First-principles data

tetragonal ZrZnN2 (I-42d, tetragonal) by DFT (PBEsol) (remark: without LO-TO splitting) => highest zone-center phonon frequency 718 cm-1
tetragonal HgAt2 (P4_2/nmc, tetragonal) by optB86b-vdW (remark: without LO-TO splitting) => highest zone-center phonon frequency 114 cm-1
CsCl-type FeSi, +2% (110) biaxial strain by HSE06 hybrid DFT (remark: without LO-TO splitting) => highest zone-center phonon frequency 352 cm-1; vs experiment: unstrained FeSi (cubic, P213): highest zone-centre phonon 466 cm⁻¹ (single crystal, 20 K, infrared reflectivity with Kramers-Kronig analysis)
trigonal Zn5CdO6 (P3m1, trigonal) by r2SCAN meta-GGA (remark: without LO-TO splitting) => highest zone-center phonon frequency 579 cm-1